TmS [Fm-3m] by r2SCAN+rVV10 -> shear modulus 54 GPa, Young's modulus 139 GPa
C₈F₁₈Li₁₈Mn₄Ni₃O₂₄Zn [P3, trigonal] by r²SCAN -> ρ_calc 3.47 g/cc, energy relative to competing phases 36 meV per atom, atomization energy per atom 4.96 eV per atom
HgTe₂Zn [Pna2₁, orthorhombic] by AMSET without the carriers' screening of phonons (r2SCAN's bands fitted to HSE06's, with spin-orbit coupling) -> fraction of hole scattering due to polar phonons in the pure crystal at 600 K 95 %, AMSET peak σS² along the most favorable axis divided by σS² along the least favorable axis at equal p-type doping and 600 K 1.1, maximum p-type power factor along the best axis at 600 K from AMSET 10.4 μW/(cm K²), p-type conductivity at p = 10¹⁹ cm⁻³ and 600 K (AMSET) 29 S/cm, μp from AMSET at 600 K and 10¹⁹ holes/cm³ 18 cm² V⁻¹ s⁻¹
Be₂MgS₃ [Cmc2₁, orthorhombic] by Slack's formula on r2SCAN+rVV10's elastic constants -> phonon thermal conductivity at T = 300 K (Slack model) 7.4 W/m·K
NaCd13 [Fm-3c] by r²SCAN -> E_f -0.04 eV per atom
AgAlMg [Cmcm, orthorhombic] by r²SCAN -> bulk modulus K 82 GPa
Be₂S₄Si [I-42m, tetragonal] by r2SCAN+rVV10 -> E_f -1.00 eV per atom
Nb₂Zr₃ [R-3m, rhombohedral] by r2SCAN, from the optical spectrum -> free-carrier plasma frequency ωp 4.33 eV
AgAl₂LiTe₄ [Pc, monoclinic] by HSE06 -> calculated energy band gap 2.75 eV
TlTaS3 [Pnma], temperature: 600, bands: hse06, carriers: electrons, doping: 19 by phonons at Γ and the response to a field (r2SCAN+rVV10) -> static dielectric constant used in AMSET 71.0, effective polar phonon energy 20 meV
1T-MoS2 [P-3m1] by r2SCAN+rVV10 -> atomic volume 17.9 Å3/atom [measured: MoS2 (R3m): volume = 17.61 Å³/atom (diffraction)]
BaHPSr [P2₁/c, monoclinic] by r2SCAN+rVV10 -> pressure coefficient of the mean refractive index 22.95 10⁻³ per GPa, highest photoelastic stress coefficient 16.75 per TPa, max. AOFM for longitudinal acoustic waves 36.31 10⁻¹⁵ s³/kg, max. Brillouin FOM (n⁷p²/ρv) 1185 10⁻⁹ m² s/kg
Pa3Ru2RhSn3 [P-62m] by r²SCAN -> E_f -0.62 eV per atom
N₂SnSr [P2₁2₁2₁, orthorhombic] by r²SCAN -> shear modulus 45 GPa, Young's modulus 115 GPa
Ge₂Rh₃ [Pnma, orthorhombic] by r²SCAN -> calculated energy band gap 0.00 eV
KS₅Sb₃ [P2₁/c, monoclinic] by r2SCAN+rVV10 -> calculated energy band gap 1.81 eV
SSc₂Se₂ [R-3m, rhombohedral] by HSE06 -> calculated energy band gap 1.87 eV
Ge2B2O7 [P-1] by r²SCAN -> magnetic moment per atom 0.00 μB per atom
Si₆Ta₂W [I4/mmm, tetragonal] by r2SCAN+rVV10 -> E_f -0.38 eV per atom
CdCs₄HgSn₂ [P-1, triclinic] by r2SCAN+rVV10 -> bulk modulus K 12 GPa
Nb6InSb [Pm-3], (100) surface by r²SCAN -> surface energy γ 2.07 J/m²
FeB-type GeZr by r²SCAN -> blueshift of the highest-frequency Raman-active mode under 1% linear compression 14.5 cm⁻¹
Al₅Au₃Yb₂ [Cmc2₁, orthorhombic] by r²SCAN -> calculated energy band gap 0.00 eV
C₄Hf₃Sc [Cmmm, orthorhombic] by r²SCAN -> atomic volume 12.5 Å3/atom